Simulation summary

Na2Al2Po3Te in Fmm2 by DFT-LDA → mean atomic volume 29.3 Å3/atom
KLi2SbSe2S2 in Fmm2, No. 42 by mBEEF → mean atomic volume 26.2 Å3/atom
B4PAs2Sb in R3m, No. 160, +0.5% (11-20) biaxial strain by GFN1-xTB (tight binding) → mean atomic volume 13.7 Å3/atom
CdSO4 in Cmcm, No. 63 by DFT (PBEsol) → mean atomic volume 12.2 Å3/atom [expt.: CdSO4 (Pmn21): volume 12.12 Å³/atom (diffraction)]
KRbAg2ZrTe4 in P2 by HSE06 hybrid DFT → mean atomic volume 35.5 Å3/atom
IrPdNi2Si2 in P4mm by DFT-LDA → mean atomic volume 12.0 Å3/atom
ZrCu2Ni2Ga in Imm2, No. 44, -0.5% (001) biaxial strain by HSE12 → mean atomic volume 13.3 Å3/atom
MgAgO2 in Cmmm, No. 65 by r2SCAN meta-GGA → mean atomic volume 11.1 Å3/atom
ordered Zn0.5Cd0.5Te in P-4m2, No. 115, 1/1 superlattice by DFT (PBEsol) → mean atomic volume 30.9 Å3/atom
Li4ZnAs2 in R-3m, No. 166 by DFT (PBEsol) → mean atomic volume 19.4 Å3/atom
H in Pa-3, No. 205 by PBEsol+D3 (remark: doubtful: the pseudopotential, basis or grid may have caused an error) → mean atomic volume 8.3 Å3/atom
chalcopyrite CuInSe2 in I-42d, No. 122 by DFT-LDA → mean atomic volume 23.3 Å3/atom [expt.: volume 24.26 Å³/atom (diffraction)]
PdSi in P4/nmm, No. 129 by r2SCAN meta-GGA → mean atomic volume 14.2 Å3/atom [expt.: PdSi (Pnma): volume 14.51 Å³/atom (diffraction)]
RuAl5 in P2/m by PET-OMat-S (machine-learned potential) → mean atomic volume 15.3 Å3/atom
InGaS2Se in Cmc2_1, No. 36, -0.75% strain applied along the [010] axis by r2SCAN+rVV10 → mean atomic volume 23.2 Å3/atom
HfNiAg in I4mm, No. 107 by DFT (PBEsol) → mean atomic volume 15.8 Å3/atom